Calculated properties

1. TiSe5 [Cmcm]: r²SCAN+rVV10 volume 24.4 Å³/atom
2. Ag2HgPbS2Se2 [C2]: r²SCAN+rVV10 volume 26.5 Å³/atom
3. Ge3Te4 [R-3m]: r²SCAN+rVV10 volume 27.2 Å³/atom
4. BiLa2O5 [P21/c]: r2SCAN volume 16.1 Å³/atom
5. CaCdSe2 [P-4m2]: r²SCAN+rVV10 volume 31.5 Å³/atom
6. Al2S5SeZn3 [R3]: r2SCAN volume 21.2 Å³/atom
7. SiSe2 (silicon(IV) selenide) [P21/c]: r²SCAN+rVV10 volume 28.2 Å³/atom; vs measured: SiSe2 (Ibam): volume 28.25 Å³/atom (diffraction)
8. Pt2Rh5 [I4/mmm]: r2SCAN volume 14.2 Å³/atom